DFT results

formula, symmetry, system, lab value, method, V/N [Å³ per atom]
cesium silver oxide CsAgO, Cmcm, -, CsAgO (I4/m): volume = 27.01 Å³/atom (diffraction), PBE+U+D3, 30.6
Ti-Ta-Al compound TiTaAl₂, Amm2, ε_biax = +1% in the (010) plane, -, PBEsol, 16.3
tantalum vanadium phosphide TaVP₂, C2, ε_biax = -0.5% in the (001) plane, -, PET-OMAD-S (machine-learned potential), 14.2
zirconium aluminum gallium silicide Zr₁₀AlGaSi₆, P-31m, -, -, PBEsol, 18.0
ordered Mg₀.₅Zn₀.₅O, P-4m2, -, -, RPBE, 12.6
CaINNa₂, P4/mmm, [100] axis strained uniaxially by +1.5%, -, PBE, 23.6
lead aluminum titanium oxide PbAl₂TiO₆, P4/mmm, -, -, PBE, 10.3
In-Ni-Ag compound In₂NiAg, F-43m, -, -, PBEsol, 17.5
dolomite-type B₂O₆SnSr, R-3, -, volume = 11.82 Å³/atom (diffraction), SevenNet-0 (machine-learned potential), 12.3
hexagonal GaN, -, -, volume = 11.52 Å³/atom (diffraction), PET-OMAD-S (machine-learned potential), 11.4
FeCoPtNi, Pmmm, -, -, EAM (force field), 11.7
barium calcium niobium oxide BaCaNb₂O₆, P4/mmm, -, -, PBE, 13.5